DFT results

| formula | space group | system | experiment | theory | remark | result |
|---|---|---|---|---|---|---|
| alpha-boron | - | ε_[1-100] = +0.75%, uniaxial | - | r2SCAN | - | avg. transverse strain ε$_{T}$ -0.104 % |
| Sr3GeSe | P3m1 | - | - | MACE-MPA-0 (machine-learned potential) | without LO-TO splitting | maximum zone-center phonon frequency (no LO-TO splitting) 180 cm^-1 |
| barium zirconium sulfide | P3m1 | - | - | MACE-MPA-0 (machine-learned potential) | - | stiffness matrix element C11 45.70 GPa; stiffness matrix element C12 99.93 GPa; stiffness matrix element C13 45.66 GPa; stiffness matrix element C33 71.32 GPa; stiffness matrix element C44 32.71 GPa |
| yttrium dihydride | Fm-3m | at the lattice parameters of LaH$_{2}$ | - | r2SCAN | without LO-TO splitting | maximum zone-center phonon frequency (no LO-TO splitting) 860 cm^-1 |
| carbon dioxide | P4$_{2}$/mnm | - | - | r2SCAN | - | enthalpy of formation 0.13 eV per atom |
| 27R-SiC | R3m | - | SiC (2H, P63mc): band gap 3.33 eV (indirect) | PBE | - | theoretical band-gap energy 2.02 eV |
| NaLiVNbS$_{6}$ | R3 | - | - | PBE | - | density 2.627 g/cm³; mean NN distance 2.360 Å; lattice constant a 6.107 Å; unit-cell parameter c 21.50 Å; average distance from the V site to its 3 nearest neighbors 2.214 Å |
| ordered Ta$_{0.25}$Nb$_{0.75}$C | Pmm2 | - | - | PBE | - | N(E) within ~0.4 eV of E$_{F}$ 0.226 states/eV per atom |
| Sn2Ge3Si3 | Cm | +0.5% uniaxial strain along [100] | - | PBE | - | volume 25.4 Å^3/atom |
| monoclinic SSeTe5Zn7 | Cm | - | - | SCAN | doubtful: it includes the strain energy of another functional's geometry | enthalpy of formation -0.56 eV per atom |
| GdAgOSe | I4$_{1}$md | - | - | PBEsol | - | net magnetic moment μ 1.75 μB per atom |
| open-framework silicon (Si24) | - | - | - | CHGNet 0.3.0 (machine-learned potential) | - | lowest zone-center optical phonon frequency (negative if imaginary) 44.00 cm^-1 |
| theta-alumina | - | strained +2.25% in shear between [001] and [010] | - | PBE | - | mean NN distance 1.801 Å; min. O–1NN distance 1.771 Å; longest O bond length in the first coordination shell 2.051 Å |
| hcp platinum | P6$_{3}$/mmc | - | Pt (Fm-3m): volume 15.09 Å³/atom (diffraction) | MS2 | - | volume 15.0 Å^3/atom |
| MoZr$_{2}$N$_{3}$ | P-3m1 | - | - | PBE | - | volume 11.4 Å^3/atom |
| Nb$_{3}$Mo$_{3}$Al$_{2}$ | Pmm2 | - | - | PET-MAD-S 1.6 (machine-learned potential) | - | enthalpy of formation -0.25 eV per atom |
| silica | C2/c | - | SiO2 (amorphous): electron mass 0.5 m_e (film, tunnelling effective mass, thermally grown thin oxide, Fowler-Nordheim tunnelling) | optB88-vdW | - | CBM effective mass 2.88 m0 |
| Cs2Ge2Br3I3 | Cm | -3.6% biaxial strain in the (001) plane | - | PBEsol | - | lattice constant a 7.839 Å; unit-cell parameter b 7.792 Å; unit-cell parameter c 11.55 Å; density 4.856 g/cm³; mean NN distance 2.910 Å; longest I bond length in the first coordination shell 2.791 Å |
| ZrV$_{4}$N$_{5}$ | Immm | ε_[100] = +2.4%, uniaxial | - | r2SCAN | - | volume 9.5 Å^3/atom |
| MnHfO$_{3}$ | R3c | - | - | LDA | not the ground state; doubtful: it includes the strain energy of another functional's geometry | enthalpy of formation -2.81 eV per atom |
| CrMnSi2 | Pmn21 | on the lattice of TiMnSi2 | - | r2SCAN | - | max. atomic spin moment m$_{s}$ 2.529 μB |
| TaV2ReS8 | P2/m | on the lattice of TaW2ReS8 | - | optB88-vdW | - | N(E) within ~0.4 eV of E$_{F}$ 0.644 states/eV per atom |
| ordered GaTe$_{0.25}$Se$_{0.75}$ | P3m1 | - | - | PBEsol | - | CBM effective mass 0.07 m0 |
| AlZrCN | P4/mmm | - | - | PBE | - | N(E) within ~0.2 eV of E$_{F}$ 0.247 states/eV per atom |